formula; symmetry; system; expt.; method; remark; result
ordered Ga0.5Al0.5N; P3m1; on the lattice of InAlN2; Ga0.5Al0.5N (alloy, P63mc): electronic permittivity = 4.4 (film, in the basal plane, infrared ellipsometry); PBE; -; "lowest ω_opt(Γ) (< 0 if imaginary) 178.4 cm^-1; mean clamped-ion dielectric constant 6.113; direction-averaged n(0) 2.472"
cesium hafnium chloride (Cs2HfCl6); Fm-3m; -; -; PET-OMat-S+D3(BJ) (machine-learned potential); -; atomic volume 31.4 Å³/atom
Bi2GeTe4; -; atomically thin sheet; -; PBEsol; -; "average distance from each atom to its closest neighbor 3.006 Å; thickness between the outermost atoms 10.94 Å; a-axis lattice constant 4.294 Å; mean distance between the germanium site and the 6 closest atoms 2.972 Å"
spinel CdIn2O4; Fd-3m; -; -; PBE+D3(BJ); doubtful; hole effective mass m_h* harmonically averaged over directions 3.483 mₑ
Ge2PbSi; P3m1; +3% biaxial strain in the (0001) plane, other dimensions held; -; PBEsol; -; "average distance from each atom to its closest neighbor 2.538 Å; min. Si–1NN distance 2.422 Å; first-shell Si bond distance (max.) 2.714 Å"
GaLuO3; P63/mmc; on the lattice of LuAlO3; -; r2SCAN; -; "average distance from each atom to its closest neighbor 1.952 Å; mean distance between the gallium site and the 5 closest atoms 1.919 Å"
InO7ScSi2; C2/c; -; -; AM05; -; hole effective mass m_h* harmonically averaged over directions 2.721 mₑ
ordered Hf1.5Zr0.5N; Amm2; +1.2% uniaxial strain along [001]; -; PBEsol; -; "first-shell Hf bond distance (max.) 2.239 Å; mean transverse normal strain -0.255 %"
AgCu2Ge; Pm; -3% uniaxial strain along [010]; -; PBE; -; "DOS within ~0.2 eV of E_F 0.286 states/eV per atom; uniaxial stress (tension positive) -1.905 GPa"
AlGa2N3; Imm2; +2% uniaxial strain along [010]; -; r2SCAN; -; "lowest ω_opt(Γ) (< 0 if imaginary) 183.2 cm^-1; mean clamped-ion dielectric constant 5.045; direction-averaged n(0) 2.246"
BiCl12K4Nb; R-3m; -; -; PBEsol; -; "density ρ 2.746 g/cm^3; average distance from each atom to its closest neighbor 2.668 Å; a-axis lattice constant 7.214 Å; c-axis length 35.57 Å; mean distance between the niobium site and the 6 closest atoms 2.358 Å"
HfO8TiZr2; P-42m; -0.75% biaxial strain in the (001) plane; -; PBEsol; doubtful; conduction-band effective mass 2.55 mₑ